Within r²SCAN+rVV10, the (102) surface of CaNiN [P42/mmc] (no spin) is found to have a surface energy of 1.72 J/m².

Within our DFT code (PBEsol), Si defect model 819060 (atoms added: 2 B and 1 N, atoms removed: 2 Si, net charge: −1) is found to have an energy from the start of -0.37 eV.

Cd₂SnS₄ [I-4] was studied in HSE06+D3, where its calculated band gap equals 2.46 eV.

Within VASP (PBEsol), zinc-doped GaSb with a dopant concentration of 10^19.35 cm⁻³, annealed at 450 °C after growth at 625 °C, an anion share of 1 and a hydrogen partial pressure of 10^−2 bar is found to have a log10 of the holes per cm³ of 19.39, an acceptor level of 0.0105 eV, a log10 of the compensating charge per cm³ of 14.24 and a supersaturation of -0.786 eV.

As measured, Ag3PS4 (Pmn21) has a volume of 21.32 Å³/atom (diffraction). Within r²SCAN+rVV10, Ag₃PS₄ [Pmn2₁] is found to have a volume of 20.9 Å³ per atom.

MnGaGe [P4/nmm] was studied in a learned potential, on slabs that it relaxed and DFT didn't, where its mean surface energy of the equilibrium shape, from slabs that a learned potential relaxed and DFT didn't equals 1.29 J/m², its share of the equilibrium shape on its main form of face, from slabs that a learned potential relaxed and DFT didn't equals 60 %, its flatness of the equilibrium shape, from slabs that a learned potential relaxed and DFT didn't equals 1, its elongation of the equilibrium shape, from slabs that a learned potential relaxed and DFT didn't equals 1.15 and its sphericity of the equilibrium shape, from slabs that a learned potential relaxed and DFT didn't equals 0.94.

the CFI polymorph of SiO₂ under 4 bar at 455 K (10% SF6 in N2, emptied to 0.02 bar) was studied in our DFT code (PBE-D4), where its share released equals 81.0 %.

Within DFT (PBEsol), Ho₂IrPt [P4/mmm] is found to have an energy of formation of -1.02 eV per atom.